First-principles data

stishovite (silicon(IV) oxide) [P4_2/mnm] was studied in DFT (LDA), where its theoretical E_g (direct) equals 5.983 eV. Experiment gives it an optical gap of 8.75 eV (single crystal, 290 K, optical absorption threshold).

bismuth(III) iodide [P-3] was studied in HSE06@PBE, where its theoretical E_g (direct) equals 3.137 eV. When BiI3 (R-3) is measured, the smallest direct gap is 1.96 eV (single crystal, spectroscopic ellipsometry).